DFT results

| Crystal | Space group | System | lab value | Functional | Remark | Result |
|---|---|---|---|---|---|---|
| SnCdO2 | P21/m | - | - | PBE+D3(BJ) | - | D$_{calc}$ 6.354 g/cm³; average nearest-neighbor distance 2.137 angstrom; unit-cell parameter a 5.091 angstrom; unit-cell edge length b 3.518 angstrom; cell parameter along the c axis 7.799 angstrom; angle β between the conventional lattice vectors a and c 100.1 ° |
| ordered In$_{0.75}$Ga$_{0.25}$Te | P3m1 | - | - | MACE-MPA-0+D3(BJ) (machine-learned potential) | - | ΔE$_f$ -0.28 eV atom⁻¹ |
| BaS | P6$_3$/mmc | started as NiAs type | BaS (Fm-3m): formation enthalpy -111.2 kcal/mol (291 K) | DFT-LDA | - | ΔE$_f$ -2.15 eV atom⁻¹ |
| Ti$_4$Ga$_2$CN | P$\bar{3}$m1 | - | - | SevenNet-0 (machine-learned potential) | - | lowest q = 0 optical phonon frequency ν$_{opt}$ (minus sign if imaginary) 70.60 1/cm |
| InGaAl5As7 | #8 | - | - | vdW-DF-C09 | - | theoretical E$_{gap}$ 1.13 eV |
| YMn6Sn6 | P6/mmm | +2.4% uniaxial strain along [0001], other dimensions held | unstrained YMn6Sn6 (P6/mmm): ordered moment 2.25 μB (for Mn, 2 K, neutron diffraction) | GGA-PBE | - | average DOS within approximately ±0.4 eV of the Fermi level 0.612 states/eV per atom; spin polarization around the Fermi energy -18.78 %; highest spin moment of any atom 2.432 μB; E(ε) − E(0) 6.733 meV per atom; σ$_{uniaxial}$ (tensile > 0) 4.830 GPa |
| ordered Mg$_{0.5}$Cd$_{0.5}$S | R$\bar{3}$m | -0.75% biaxial strain in the (0001) plane | - | GGA-PBE | - | unit-cell parameter a 3.769 angstrom; cell parameter along the c axis 18.71 angstrom; D$_{calc}$ 4.347 g/cm³; average nearest-neighbor distance 2.652 angstrom; shortest center-to-vertex distance in the Cd coordination polyhedron 2.728 angstrom; longest center-to-vertex distance in the Cd coordination polyhedron 2.728 angstrom |
| Sn2SiC | R3m | at 6 GPa | - | rVV10 | - | average DOS within approximately ±0.2 eV of the Fermi level 0.389 states/eV per atom; average Fermi velocity 7.273 10⁵ m/s |
| TiVO$_4$ | P$\bar{4}$2$_1$m | -3% uniaxial strain along [001] | - | WC | - | magnetic moment 0.16 μB/atom |
| Ga$_5$AlP$_6$ | P3m1 | +0.5% biaxial strain in the (0001) plane | - | GGA-PBE | doubtful | direction-averaged optical dielectric constant 10.03 |
| hcp Mg | P63/mmc | +2.25% uniaxial strain along [11-20], other dimensions held | unstrained Mg (hcp, P63/mmc): highest zone-centre phonon 7.23 THz (290 K, Γ3+ mode, from force-constant fit to measured phonon data) | MACE-MPA-0 (machine-learned potential) | without LO-TO splitting | ω$_{max}$(Γ) 217 1/cm |
| FeNiB$_2$ | I$\bar{4}$m2 | +3.6% biaxial strain in the (100) plane, other dimensions held | - | PET-OMat-S (machine-learned potential) | - | E(ε) − E(0) 35.10 meV per atom; avg. in-plane stress (+ = tension) 17.80 GPa |
| Ag$_2$NiSn | Fm$\bar{3}$m | - | - | GGA-PBEsol | without LO-TO splitting | ω$_{max}$(Γ) 165 1/cm |
| calcite-type FeCO$_3$ | - | +1.5% uniaxial strain along [1-100] | - | r²SCAN | - | magnetic moment 0.80 μB/atom |
| MnFePt$_6$ | P4/mmm | - | - | r²SCAN | - | ΔE$_f$ -0.42 eV atom⁻¹ |
| ordered W$_{0.25}$Mo$_{0.75}$O$_2$ | Pmm2 | - | - | r2SCAN+rVV10 | - | ΔE$_f$ -2.10 eV atom⁻¹ |
| wurtzite AlAs | - | - | AlAs (F-43m): band gap 2.2 eV (0 K) | HSE | - | theoretical E$_{gap}$ 2.45 eV |
| ordered IrGe$_{0.5}$Si$_{0.5}$ | P4/mmm | - | - | GGA-PBEsol | - | average DOS within approximately ±0.2 eV of the Fermi level 0.486 states/eV per atom; average Fermi velocity 5.924 10⁵ m/s; Drude ħω_p (rms average over x, y and z) 6.377 eV; free-carrier plasma energy in the ab plane 5.951 eV; c-axis Drude plasma frequency 7.153 eV; directionally averaged resistivity–mean free path product 8.905 10⁻¹⁶ Ω m² |
| MgCdHgSe$_3$ | P3m1 | - | - | HSE06@PBE | - | theoretical E$_{gap}$ 1.05 eV |
| Li$_4$AgCuBi$_2$ | R3m | - | - | r2SCAN+SOC | - | average DOS within approximately ±0.2 eV of the Fermi level 0.040 states/eV per atom |
| rock-salt SnS | Fm-3m | - | SnS (Pnma): shear modulus 14.5 GPa (ultrasonic pulse echo), Young's modulus 39.6 GPa (ultrasonic pulse echo), Poisson's ratio 0.37 (ultrasonic pulse echo) | r²SCAN | - | polycrystalline shear modulus in the Voigt-Reuss-Hill approximation 33.33 GPa; Hill-averaged Young's modulus 84.06 GPa; C11 143.6 GPa; C12 16.16 GPa; C44 20.94 GPa; ν (Hill average) 0.261 |
| Ta$_2$Nb$_2$VMoN$_6$ | P$\bar{6}$ | +1% uniaxial strain along [0001] | - | GGA-PBEsol | - | average DOS within approximately ±0.4 eV of the Fermi level 0.351 states/eV per atom; E(ε) − E(0) 1.768 meV per atom; σ$_{uniaxial}$ (tensile > 0) 5.388 GPa |
| antifluorite Li$_2$Se | - | - | - | HSE06@PBE | - | theoretical minimum direct energy gap 4.278 eV |
| 39R-SiC | R3m | +1.5% biaxial strain in the (0001) plane | unstrained SiC (3C, F-43m): smallest direct gap 5.8 eV (X5v-X1c critical point transition, assigned with band calculation, reflectivity) | vdW-DF-cx | - | theoretical minimum direct energy gap 2.896 eV |